Computed values

Within HSE, wurtzite-stannite copper zinc germanium sulfide [Pmn2<sub>1</sub>, No. 31] is found to have a lattice constant a of 7.459 Å, a lattice constant b of 6.546 Å and a lattice constant c of 6.204 Å. Experiment gives Cu2ZnGeS4 (Pmn21) a = 7.509, b = 6.479, c = 6.192 Å (powder, on the paper's own axes).